We ran GGA-PBE on ZnMn₄O₈ (No. 12) and found that its maximum local spin moment is 3.830 Bohr magnetons.

When spinel In₂FeS₄ (+2.4% uniaxial strain along [001]) is calculated with HSE, the maximum local spin moment is 3.367 Bohr magnetons.

We ran r²SCAN on Mn₂CaTe₃ (No. 164) (remark: not the ground state) and found that its maximum local spin moment is 4.464 Bohr magnetons.

We ran LDA on Co₆Fe₅Ti (No. 10) (+1.5% shear strain between [001] and [010]) and found that its maximum local spin moment is 2.580 Bohr magnetons, its strain energy per atom is 0.941 meV atom⁻¹ and its τ_shear is 1.897 GPa.

When RuZrBa₂O₆ (No. 225) is calculated with HSE, the maximum local spin moment is 1.178 Bohr magnetons.

When an atomically thin sheet of NiPS₃ is calculated with GGA-PBE (remark: not the ground state), the maximum local spin moment is 1.264 Bohr magnetons, the N(E) within ~0.2 eV of EF is 0.214 states/eV per atom and the spin polarisation of the electronic states near the Fermi level is -6.41 %.

When Zn₃Fe₄V₅O₁₆ (No. 115) is calculated with PBE+U, the maximum local spin moment is 4.200 Bohr magnetons.

When a sheet of Ge2WCrTe6 is calculated with rSCAN, the maximum local spin moment is 3.005 Bohr magnetons.

When Na2CuF4 (P21/c) (+1.5% biaxial strain in the (100) plane, other dimensions held) is calculated with GGA-PBEsol, the maximum local spin moment is 0.693 Bohr magnetons, the strain energy per atom is 1.093 meV atom⁻¹ and the average in-plane stress (tensile positive) is 1.601 GPa.

We ran revTPSS on Hf₂TiKO₆ (No. 38) and found that its maximum local spin moment is 0.880 Bohr magnetons.

When Cs₂Sb₂Co₂O₇ (No. 12) is calculated with PBE+U, the maximum local spin moment is 2.930 Bohr magnetons.

When spinel CdCr2Se4 (Fd-3m) (+1% uniaxial strain along [111]) is calculated with GGA-PBE, the maximum local spin moment is 3.008 Bohr magnetons, the strain energy per atom is 0.576 meV atom⁻¹ and the uniaxial stress (tension positive) is 0.844 GPa.

We ran PBE+U on CsCrSn3O8 (Cm) and found that its maximum local spin moment is 2.970 Bohr magnetons.

We ran HSE on VCuLiO₄ (No. 74) (-4.5% biaxial strain in the (010) plane) and found that its maximum local spin moment is 0.747 Bohr magnetons. Experiment gives VCuLiO4 (Imma) an ordered moment of 0.31 μB (for Cu, by neutron diffraction, on a single crystal).

We ran HSEsol on BaCo2Bi2O (P4/mmm) and found that its maximum local spin moment is 2.161 Bohr magnetons.

We ran GGA-PBEsol on NiMnZnO₄ (No. 74) and found that its maximum local spin moment is 2.683 Bohr magnetons.

We ran PBE0 on VBrCl (No. 8) (at 2 GPa) (remark: doubtful: differences from other cells or methods may come from unequal k-meshes, smearings or other settings) and found that its maximum local spin moment is 2.433 Bohr magnetons.

We ran LDA on Al₂FeLa₃O₉ (No. 123) (at 12 GPa) (remark: doubtful: the k-mesh, or the interpolation on it, may be too coarse) and found that its maximum local spin moment is 2.251 Bohr magnetons.

When VO₂ (No. 225) is calculated with HSE, the maximum local spin moment is 1.046 Bohr magnetons.

When R-phase FeBiO₃ (+0.75% biaxial strain in the (0001) plane) is calculated with r²SCAN, the maximum local spin moment is 3.959 Bohr magnetons, the strain energy per atom is 1.211 meV atom⁻¹ and the average in-plane stress (tensile positive) is 2.314 GPa. Measurements on unstrained FeBiO3 (perovskite, R3c) find an ordered moment of 3.7 μB (for Fe, neutron diffraction).

We ran WC on Mn₂SiTeO₇ (No. 8) (-2.4% biaxial strain in the (001) plane, other dimensions held) and found that its maximum local spin moment is 3.579 Bohr magnetons.

When K2GdIn7 (Cmcm) is calculated with PBE+U, the maximum local spin moment is 6.990 Bohr magnetons.

When MnCdS₂ (No. 12) (+3% biaxial strain in the (001) plane, other dimensions held) is calculated with GGA-PBE, the maximum local spin moment is 4.288 Bohr magnetons, the strain energy per atom is 16.51 meV atom⁻¹ and the average in-plane stress (tensile positive) is 4.438 GPa.

When MnSb2O6 (P321) is calculated with r²SCAN, the maximum local spin moment is 4.560 Bohr magnetons. When it is measured, the ordered moment is 4.6 μB (for Mn, at 2.6 K, by neutron diffraction, on a powder).